formula & space group & system & expt. & method & volume [Å³ per atom] \\
\hline
HfSnGe$_{3}$SiN$_{8}$ & Pm, No. 6 & - & - & optB88-vdW & 13.6 \\
Pb$_{7}$Bi$_{4}$Se$_{13}$ & C2/m, No. 12 & +1% uniaxial strain along [100] & unstrained Pb7Bi4Se13 (C2/m): volume = 28.43 Å³/atom (100 K, diffraction) & LDA & 27.7 \\